Calculated properties

MnPd2Co3 (C2/m) was studied in r2SCAN meta-GGA, where its atomic volume equals 13.1 Å³ per atom.

Within DFT-LDA, SiSe2 (P63/mmc) (remark: doubtful) is found to have a density of states within about 0.2 eV of the Fermi energy of 0.438 states/eV per atom.

BaCa2CuO8Si2 (No. 164) was studied in DFT (PBEsol), where its E_f equals -2.68 eV atom⁻¹.

InO4ScZn (No. 160) (biaxially strained by -2% in the (0001) plane) was studied in r2SCAN meta-GGA, where its strain-induced change in total energy equals 11.71 meV/atom and its direction-averaged in-plane stress σip (positive for tension) equals -7.459 GPa.

SrZnS2O8 (P-3) was studied in HSE06 hybrid DFT, where its atomic volume equals 12.9 Å³ per atom.

Within DFT (PBEsol), Au2CdGeSe2Te2 (No. 42) is found to have a density of states within about 0.2 eV of the Fermi energy of 0.139 states/eV per atom.

HgMg2Te4Zn (No. 6) was studied in AK13, where its reciprocal of the direction-averaged inverse hole effective mass equals 0.338 m0.

MnTiZr6 (No. 187) was studied in MACE-MPA-0 (machine-learned potential), where its C11 equals 95.68 GPa, its C12 equals 105.2 GPa, its C13 equals 66.68 GPa, its C33 equals 146.7 GPa and its C44 equals 21.69 GPa.

O2Si (No. 230) (biaxially strained by +1.5% in the (111) plane) was studied in r2SCAN meta-GGA (remark: without LO-TO splitting), where its highest-frequency Γ mode without LO–TO splitting equals 1210 cm-1. Measurements on unstrained O2Si (P42/mnm) find a highest zone-centre phonon of 966.2 cm⁻¹ (Raman).

Ge2S2Se8Sn3 (No. 156) was studied in r²SCAN+D3(BJ), where its atomic volume equals 24.2 Å³ per atom.

Within PBE0-1/3, CdHgSeTe (No. 115) (Pmm2 ordering, 33% unlike pairs) (remark: doubtful: it includes the strain energy of another functional's geometry) is found to have a ΔE relative to the P-4m2 configuration of -0.004 meV/atom.

AuNb (No. 123) (biaxially strained by -1% in the (001) plane) was studied in HISS, where its computed band gap equals 0.00 eV.

Within r2SCAN meta-GGA, RuW2 (No. 164) (same cell size and shape as V2Ru) is found to have a C33 of 894.6 GPa, a C44 of 132.5 GPa, a VRH Poisson's ratio of 0.390, an isotropic aggregate VP of 6.095 km s⁻¹, a transverse wave speed cT in a polycrystalline solid of 2.591 km s⁻¹ and a Debye temperature from elastic constants of 369.0 K.

Cr4InNiSe8 (No. 216) (uniaxial strain ∥ [001]: +0.75%) was studied in MACE-MPA-0 (machine-learned potential), where its strain-induced change in total energy equals 0.182 meV/atom and its σ (uniaxial, tension positive) equals 0.367 GPa.

CoMoNb (No. 8) (I4mm site ordering) was studied in HSE06 hybrid DFT, where its density of states within about 0.4 eV of the Fermi energy equals 0.714 states/eV per atom.

LaAg4Al3 (R-3m) was studied in SCAN, where its density of states within about 0.2 eV of the Fermi energy equals 0.370 states/eV per atom.

Within r2SCAN meta-GGA, BaFe4P4Y (No. 123) (P = 3 GPa) is found to have a lattice constant a of 3.783 Å, a unit-cell parameter c of 10.78 Å, a calculated density of 6.176 g/cc, a mean NN distance of 2.362 Å and a mean bond length between the Fe site and its 4 nearest neighbours of 2.175 Å.

Within r2SCAN meta-GGA, In3Pt2 (No. 164) (uniaxial strain ∥ [0001]: -4.5%) is found to have a mean lateral strain ε_lat of 1.688 %.

κ-Al2O3 was studied in r2SCAN meta-GGA, where its atomic volume equals 9.0 Å³ per atom. When it is measured, the volume is 9.03 Å³/atom (diffraction).

Within LDA (VWN), AsBiSe (No. 62) is found to have a density of states within about 0.4 eV of the Fermi energy of 0.121 states/eV per atom.

AsMg2P3Pb2 (No. 5) was studied in HSE06 hybrid DFT, where its Debye temperature from elastic constants equals 251.6 K.

Within DFT (PBEsol), CdF6Pt (No. 163) (same cell size and shape as ZnPtF6) is found to have a me* of 1.94 m0.

Sr2NiTaO6 (Fm-3m) (spins alternating (111) planes) was studied in DFT (PBEsol), where its computed band gap equals 0.00 eV.

B2Ga2P3Sb (No. 160) (biaxially strained by +3% in the (0001) plane) was studied in DFT (PBEsol) (remark: doubtful: the gap is so narrow that the bands may be inverted), where its me* equals 0.19 m0.

CsIO3 (No. 160) (biaxially strained by -0.8% in the (0001) plane) was studied in DFT (PBEsol) (remark: doubtful: two programs disagree under PBEsol), where its me* equals 0.50 m0.

Within SCAN, Cr2Ru (Fd-3m) (at 4.5 GPa) is found to have an atomic volume of 11.7 Å³ per atom.

Au3Cu (No. 59) (biaxially strained by +1.6% in the (001) plane) was studied in SevenNet-l3i5 (machine-learned potential), where its strain-induced change in total energy equals 2.967 meV/atom and its direction-averaged in-plane stress σip (positive for tension) equals 1.751 GPa.

Cu3Fe (No. 139) was studied in DFT-LDA (remark: doubtful: it includes the strain energy of another functional's geometry), where its E_f equals 0.21 eV atom⁻¹.

chalcopyrite As2SiZn (uniaxial strain ∥ [001]: +3.6%) was studied in HSE06 hybrid DFT, where its computed band gap equals 1.86 eV. When unstrained As2SiZn (chalcopyrite, I-42d) is measured, the band gap is 1.7 eV (298 K).

Within DFT-LDA, Fe4PdPt (No. 216) (uniaxial strain ∥ [001]: -1%) is found to have a computed band gap of 0.00 eV.

AlInO3 (No. 161) was studied in AM05, where its E_f equals -2.34 eV atom⁻¹.

GaBN2 (P3m1) (-1% biaxial strain in the (0001) plane) was studied in SCAN, where its me* equals 0.36 m0.